Task: estimate the DFT-PBEsol result for hexagonal La3Pt2In3 (10-10) (P-62m) (thickness t = 13.5 Å).
Answer: density of states within about 0.2 eV of the Fermi energy 0.709 states/eV per atom

Q: What does DFT (LDA) give for Li substituting for W (12-fold site) in W (Pm-3n) (1 in 32) (remark: doubtful)?
A: The substitution energy E_sub is 1.83 eV.

Task: estimate the DFT-HSE06 result for S-site Se (Se_S) (site 2 of 3) in wurtz-stannite MgCu2SiS4 (1 out of 16).
Answer: computed maximum gap around the Fermi energy 2.952 eV and computed occupied-unoccupied gap 2.952 eV
Experimentally, undoped MgCu2SiS4 (Pmn21) has a band gap of 3.2 eV (powder, UV/Vis/NIR diffuse reflectance).

Q: What does SevenNet-0 (machine-learned potential) give for monoclinic SrBiO2Br (1 1 0) (P2_1/m) (thickness t = 10.8 Å)?
A: The surface energy γ is 0.34 J m-2.